Task: estimate the r²SCAN result for hafnium tantalum oxide (Hf3Ta2O11) [P-1, #2].
Answer: calculated smallest direct band-gap energy Eg,dir 3.53 eV

Task: estimate the HSE06 result for CaPb2TeO6 [P2_1/c, #14].
Answer: calculated smallest direct band-gap energy Eg,dir 4.17 eV

Q: What does HSE06 give for lanthanum yttrium oxide (LaYO3) [R-3, #148]?
A: The calculated smallest direct band-gap energy Eg,dir is 5.88 eV.

Q: What does HSE06 give for silver strontium bismuth telluride (AgSrBiTe3) [Cmcm, #63]?
A: The calculated smallest direct band-gap energy Eg,dir is 1.67 eV.

Q: What does PBEsol give for SrMgVN3 [P21]?
A: The calculated smallest direct band-gap energy Eg,dir is 2.09 eV.

Task: estimate the r²SCAN result for rubidium potassium iron sulfide (RbKFe4S6) [Amm2, #38].
Answer: calculated smallest direct band-gap energy Eg,dir 1.43 eV

Experiment gives Tm2O3 (Ia-3) a band gap of 5.48 eV (optical spectra).
Task: estimate the r²SCAN result for Tm2O3 [R-3c] (remark: 4f levels left out).
Answer: calculated smallest direct band-gap energy Eg,dir 5.22 eV

Q: What does r2SCAN+U give for strontium iron oxide (SrFeO4) [I4_1/a, #88]?
A: The calculated smallest direct band-gap energy Eg,dir is 1.72 eV.

Task: estimate the HSE06 result for SrSnSe2 [P21/c].
Answer: calculated smallest direct band-gap energy Eg,dir 1.54 eV

Q: What does HSE06 give for Ca3MgSe4 [P4/mmm]?
A: The calculated smallest direct band-gap energy Eg,dir is 2.95 eV.

In experiments on Cs2O (R-3m), the smallest direct gap is 2.2 eV (powder, 4.2 K, optical absorption).
Q: What does PBEsol give for Cs2O [I41/amd]?
A: The calculated smallest direct band-gap energy Eg,dir is 0.29 eV.

Task: estimate the r2SCAN+rVV10 result for 1T-TiS2.
Answer: calculated smallest direct band-gap energy Eg,dir 0.61 eV

Q: What does r2SCAN0 give for cesium lanthanum chloride (Cs3LaCl6) [R3, #146]?
A: The calculated smallest direct band-gap energy Eg,dir is 7.59 eV, the density is 2.95 g/cm3 and the E_compound − E_competing phases is 32 meV per atom.

Task: estimate the HSE06 result for potassium copper gold chloride (K2CuAuCl6) [I4/mmm, #139].
Answer: calculated smallest direct band-gap energy Eg,dir 0.62 eV

Task: estimate the HSE06 result for ZnSiAsP [I212121].
Answer: calculated smallest direct band-gap energy Eg,dir 1.84 eV

Q: What does HSE06 give for BaHfF6 [Fm-3m]?
A: The calculated smallest direct band-gap energy Eg,dir is 9.10 eV, the density is 3.65 g/cm3 and the E_compound − E_competing phases is -6 meV per atom.